Within DFT-PBE, the neutral F interstitial in C (Fd-3m) (simulation box of 54 atoms) (remark: doubtful) is found to have a total magnetic moment per cell of 0.111 μ_B and a largest single-site spin moment (m_max) of 0.011 μ_B.
Within HSE06+D3(BJ), In3Sc2YN6 (Cm) is found to have a calculated largest energy gap near the Fermi level of 2.488 eV and a calculated gap between the highest occupied and lowest unoccupied levels of 2.488 eV.
Within DFT-PBEsol, the (110) surface of CuGaAl (F-43m) (8.1 Å film) is found to have a calculated energy band gap of 0.0 eV.
Within DFT (LDA), a neutral C vacancy in SnGe4C (P3m1) (24-atom cell) is found to have a density of states within about 0.4 eV of the Fermi energy of 0.264 states/eV per atom.
A neutral missing Si atom in Ga2CuSiN4 (P-6m2) (32-atom supercell, referenced to the pure elements) was studied in DFT-PBEsol, where its E_form equals 8.0 eV.
A neutral Te vacancy in a sheet of WSeTe (36-atom cell) was studied in HSE06@PBE (remark: doubtful), where its conduction band minimum below the vacuum level equals 3.9 eV.
The (001) face of TiO2 (Pnma) (thickness t = 4.5 Å) was studied in rSCAN, where its calculated energy band gap equals 2.5 eV. Measurements on bulk TiO2 (phase not stated) find a band gap of 3.0 eV (bulk).
In9Ga3Se6Te5S (P31m) was studied in PBE+D3 (remark: doubtful: it includes the strain energy of another functional's geometry), where its formation energy per atom equals -0.4 eV per atom.
A neutral Co-on-Sb antisite in CoSb3 (Im-3) (32-atom cell, Co-rich) was studied in DFT-r2SCAN, where its E_form equals 2.7 eV.
Within PBE+D3(BJ), an ultrathin sheet of Sb2SeTe2 (R3m) (3L) is found to have an average nearest-neighbor distance of 2.953 Å, a thickness d from the bottommost to the topmost atom of 26.73 Å and an average spacing between adjacent layers of 9.743 Å.
The (11-20) surface of SnC (P3m1) (5.4 Å film) was studied in DFT-PBE, where its density of states within about 0.2 eV of the Fermi energy equals 0.449 states/eV per atom.
Within PET-OMAD-S (machine-learned potential), rock-salt AlAs is found to have a volume of 18 Å^3/atom. As measured, AlAs (F-43m) has a volume of 22.67 Å³/atom (diffraction).
N substituting for O (site 3 of 3) in Mg2Zn3O5 (Imm2) (20% N) was studied in DFT-PBE (remark: doubtful: the moment doesn't fit the electron count, so bands are partly filled on this k-mesh), where its total magnetic moment per cell equals 0.714 μ_B and its largest single-site spin moment (m_max) equals 0.404 μ_B.
Within PBE+D3(BJ), a sheet of PbSiAs2 (R3m) (1 layer) is found to have a formation energy per atom of 0.2 eV per atom.
A Si-for-As substitution in Ag3AsS3 (R3c) (x_Si = 25%) was studied in r²SCAN+D3(BJ), where its total magnetic moment per cell equals 1 μ_B and its largest single-site spin moment (m_max) equals 0.239 μ_B.
Within DFT-PBE, the (110) face of NbAs (I41md) (thickness t = 6.1 Å) is found to have a WF of 3.8 eV.